Computed values

compound; symmetry; case; lab value; method; remark; result
HfMoNi2Ge4; P4mm; -; -; DFT (PBEsol); -; net magnetization 0.03 Bohr magnetons per atom
CuAgBi2O4; C2/m; -; -; PBEsol+U; -; average volume per atom 17.1 Å^3/atom
MgZn4Se3Te2; Cm; (001) in-plane biaxial strain of -1%; -; r2SCAN meta-GGA; -; "strain energy 1.347 meV per atom; mean biaxial stress (tension positive) -0.846 GPa"
TaNbC; Fmmm; -; -; r2SCAN meta-GGA; -; "density 12.20 g/cm3; mean nearest-neighbor separation 2.402 Å; unit-cell edge length a 5.103 Å; length of lattice vector b 7.770 Å; c lattice constant 7.851 Å; mean C-site bond distance (CN = 10) 2.434 Å"
Zr2CoSi2; C2/m; ε = +1.6% along [010], all other strain components zero; -; PET-MAD-S 1.6 (machine-learned potential); -; wavenumber of the lowest-lying optical phonon at the Brillouin zone centre (negative if imaginary) 118.2 cm⁻¹
TaS2; R-3m; -1.6% uniaxial strain along [1-100]; unstrained TaS2 (2H, P63/mmc): highest zone-centre phonon 400 cm⁻¹ (Raman spectroscopy); rVV10; without LO-TO splitting; maximum zone-center phonon frequency (no LO-TO splitting) 363 cm⁻¹
Ga3AlN2P2; P3m1; -; -; DFT (PBEsol); -; "DOS near EF (about ±0.2 eV) 0.091 states/eV per atom; G_VRH 53.72 GPa; Hill-averaged Young's modulus 138.8 GPa; c11 171.8 GPa; c12 80.30 GPa; c13 61.84 GPa"
Hf2Nb4CN5; P3m1; -; -; r2SCAN+rVV10; doubtful: it includes the strain energy of another functional's geometry; ΔEf -1.42 eV atom⁻¹
Na2CuAsSe4; I-42m; -; -; MACE-MPA-0 (machine-learned potential); -; ΔEf -0.44 eV atom⁻¹
V6Pd2CuAu; Amm2; -; -; r2SCAN meta-GGA; -; "density 9.356 g/cm3; mean nearest-neighbor separation 2.571 Å; unit-cell edge length a 4.268 Å; length of lattice vector b 4.272 Å; c lattice constant 15.17 Å; average distance from Cu to its 14 nearest neighbors 2.841 Å"
SnGe3; R-3m; ε = +3% along [11-20], all other strain components zero; -; HSE12; -; "DOS near EF (about ±0.2 eV) 0.024 states/eV per atom; strain energy 8.657 meV per atom; axial stress under uniaxial loading (tensile positive) 3.500 GPa"
GaY2Ag; Fm-3m; using the MgY2Ag cell parameters; -; HSE06 hybrid DFT; -; "DOS near EF (about ±0.2 eV) 0.447 states/eV per atom; ⟨vF⟩ 5.041 10⁵ m/s"
Y3Sc2InN6; C2/m; +1.2% uniaxial strain along [010]; -; DFT (PBEsol); -; calculated electronic band gap 0.58 eV
YbNi2Si2; I4/mmm; (100) in-plane biaxial strain of +0.75%; -; r2SCAN meta-GGA; -; "c lattice constant 9.628 Å; density 7.781 g/cm3; mean nearest-neighbor separation 2.430 Å; minimum distance from Yb to its nearest neighbors 3.033 Å; longest Yb–X distance (X = first-shell neighbor) 3.119 Å; strain perpendicular to the (100) plane -0.597 %"
Ba2CaSe3; P-3m1; -; -; PET-OMAD-S (machine-learned potential); -; "c44 33.83 GPa; Hill-averaged Poisson ratio 0.254; polycrystalline P-wave velocity 3.934 km/s; S-wave velocity of the polycrystalline material 2.260 km/s; Debye temperature from elastic constants 236.0 K"
CsKSb2O4; C2; -; -; r2SCAN meta-GGA; -; CBM effective mass 0.84 m_0